First-principles data

MgDy2S3 (P-3m1) was studied in DFT-HSE06, where its calculated E_gap equals 0.00 eV. In the lab, HgTe (zincblende, F-43m) at ambient pressure shows a band gap of 0.0 eV (298 K, zero-gap, direct). HgTe (P63/mmc) (pressurized to 1 GPa) was studied in DFT-HSE06 (remark: doubtful: it relaxed to a cell whose proportions differ from the given one's by over 8%), where its calculated E_gap equals 0.00 eV. Within HSE06+D3(BJ), SiS2 (P63/mmc) is found to have a calculated E_gap of 0.46 eV. C2H2BClF3N (P-1) (pressurized to 1.5 GPa) was studied in HSE06+D3(BJ), where its calculated E_gap equals 6.34 eV. VS2 (R3m) was studied in rev-vdW-DF2, where its calculated E_gap equals 0.00 eV. When MoSe2 (3-layer polytype, R3m) is measured, the optical gap is 1.51 eV (nanostructure, 2 layers, photoluminescence). 3R-MoSe2 (R3m) was studied in r2SCAN+D3(BJ), where its calculated E_gap equals 0.99 eV. Within DFT-HSE06, Mo2RuTe4 (P-1) is found to have a calculated E_gap of 0.47 eV. Within DFT-HSE06, Ga5Al3As8 (R3m) (R3m order with 25% unlike pairs) is found to have a calculated E_gap of 1.72 eV. Within DFT-HSE06, Mg3Y3Hg3TlIn2 (Imm2) is found to have a calculated E_gap of 0.00 eV. Within GLLB-SC, Ca2Si3O8 (C2/m) (-0.5% (001) biaxial strain) is found to have a calculated E_gap of 8.30 eV. Within DFT-HSE06, GeSb6S10 (R-3m) is found to have a calculated E_gap of 0.80 eV. CrTeBr (R3m) was studied in DFT-HSE06, where its calculated E_gap equals 1.04 eV. LuFeGe2 (Cmcm) (-1.5% (001) biaxial strain) was studied in DFT-r2SCAN, where its calculated E_gap equals 0.00 eV. Within DFT-PBEsol, Nb2Pd3Ag (P4mm) (on the lattice of Hf2Pd3Ag) is found to have a calculated E_gap of 0.00 eV. In experiments on MgF2 (P42/mnm), the band gap is 12.0 eV. rutile MgF2 (P42/mnm) was studied in DFT (LDA), where its calculated E_gap equals 6.73 eV. Within optB88-vdW, FeSn4 (P4/mcc) (+0.5% (001) biaxial strain) is found to have a calculated E_gap of 0.00 eV. CaNbVO6 (Cm) (+4.5% [010]/[100] shear strain) was studied in Hartree-Fock, where its calculated E_gap equals 12.49 eV. LaInSeTe (R3m) was studied in DSH, where its calculated E_gap equals 1.33 eV. Within DFT-r2SCAN, CH3N3O2Se (P-1) is found to have a calculated E_gap of 4.06 eV. RhC6N6H3 (P-31m) was studied in PBEsol+DMFT, where its calculated E_gap equals 5.64 eV. ordered Cd0.25Mg0.75S (Pmm2) was studied in DFT (LDA), where its calculated E_gap equals 2.50 eV. AuPbSeF (P4/nmm) (lattice fixed to that of AgPbSeF) was studied in DFT-HSE06, where its calculated E_gap equals 1.22 eV. CdHg3MgTe5 (R3m) (at 3 GPa) was studied in TASK, where its calculated E_gap equals 0.57 eV. Fe2CdSi (P4/mmm) was studied in r2SCAN+SOC, where its calculated E_gap equals 0.00 eV.